First-principles data

| Compound | Space group | Case | Theory | Remark | Result | measured |
|---|---|---|---|---|---|---|
| HfSSe3Zr | - | nanosheet | r2SCAN+D3(BJ)-ATM | - | computed maximum gap around the Fermi energy 0.987 eV; computed energy gap between occupied and unoccupied states 0.987 eV | - |
| Hf5MoRu4 | P4/mmm | (101) facet, 6.3 Å thin film | r2SCAN | - | E_vac − E_F 3.75 eV | - |
| Hf2Mo3Ge4 | P21/c | (100) surface, 12.8 Å film | HSE06 | doubtful: it includes the strain energy of another functional's geometry | surface energy 1.68 J/m² | - |
| Ba2Fe3LaO9 | P-3m1 | neutral Ba-site vacancy, 45-atom supercell, referenced to the pure elements | PBEsol | - | energy of formation 6.92 eV | - |
| InMg9Sn2 | P4/mmm | Pb atom occupying an In lattice site, 1 out of 4 | r2SCAN | - | lattice parameter along the a axis 4.447 Å; unit-cell parameter c 13.49 Å; mean dopant-site bond length (CN = 12) 3.182 Å; relative change in volume per atom 0.342 % | - |
| Co3La3Sb | P63/m | Pb atom occupying a Sb lattice site, 1 out of 4 | r2SCAN+rVV10 | doubtful: the cells may differ in a second way, such as a distortion that only some of them made, so their differences needn't come from the stated change | electronic DOS in a window of about ±0.4 eV centered on the Fermi energy 0.854 states/eV per atom; spin polarisation in the vicinity of the Fermi level -36.86 %; cell spin magnetic moment 11.14 μ_B; highest spin moment of any atom 1.675 μ_B | - |
| Ag4La5Y | P4/mmm | (110) facet, 7.9 Å thin film | HSE06 | - | E_vac − E_F 2.82 eV | - |
| LiNbO2 | P63/mmc | Ge atom occupying a Li lattice site, 1 out of 8 | HSE06 | doubtful: it includes the strain energy of another functional's geometry | substitutional energy 7.58 eV | - |
| BCr | - | thin film exposing the (100) face, around 9 angstroms thick, outermost chromium swapped out for tungsten | r2SCAN | - | electronic DOS in a window of about ±0.2 eV centered on the Fermi energy 0.507 states/eV per atom | - |
| AgAlO8Se2 | C2/m | S atom occupying a Se lattice site, 1 out of 8 | PET-OMat-S (machine-learned potential) | - | substitutional energy -3.07 eV | - |
| AlFeMnMo | P4mm | Cu atom occupying a Mn lattice site, 1 out of 8 | r2SCAN | - | substitutional energy 0.39 eV | - |
| C3O9PbSr2 | C2 | - | PBEsol | doubtful | average electron effective mass 1.12 m0 | - |
| KBa3Nb4O12 | P4/mmm | neutral Nb vacancy, 40-atom cell, from the pure elements | r2SCAN+SOC | doubtful | energy of formation 3.51 eV | - |
| Pd4Sn7Sr3 | P-1 | neutral Sn-site vacancy (5-fold site), 28-atom supercell, referenced to the pure elements | r2SCAN+SOC | doubtful: it includes the strain energy of another functional's geometry | energy of formation 1.31 eV | - |
| CrLa2O6 | C2/c | - | r2SCAN+rVV10 | - | volume 14.1 A^3/atom | volume 14.26 Å³/atom (diffraction) |
| Ti4AuInC2 | P-6m2 | (11-20) surface, 6.1 Å film | PET-OMat-S (machine-learned potential) | - | surface energy 2.02 J/m² | - |
| F2ILa | R-3m | - | r2SCAN+D3(BJ) | - | computed maximum gap around the Fermi energy 3.383 eV; computed energy gap between occupied and unoccupied states 3.383 eV | - |
| Al3GaIn4Sb8 | Cm | - | PBEsol | - | bulk modulus K 48 GPa | - |
| double perovskite Cs2NaFeCl6 | Fm-3m | neutral Cl vacancy, 30-atom cell, from the pure elements | r2SCAN | - | energy of formation 1.74 eV | - |
| CdMgS2 | Cm | - | PBEsol | - | formation energy per atom -1.02 eV per atom | - |
| Ge3SiW2 | Amm2 | - | LAK | - | computed electronic band gap 0.00 eV | - |
| ClH2Y | P6/mmm | (11-20) facet, 15.2 Å thin film | SCAN | doubtful: it includes the strain energy of another functional's geometry | surface energy 0.58 J/m² | - |
| CHf2Rh6 | Fm-3m | (111) facet, 9.2 Å thin film | PET-OMAD-S (machine-learned potential) | - | surface energy 2.17 J/m² | - |
| Sb5Se8 | F-43m | (001) surface, 5.8 Å film | r2SCAN+D4+SOC | - | electronic DOS in a window of about ±0.2 eV centered on the Fermi energy 0.350 states/eV per atom | - |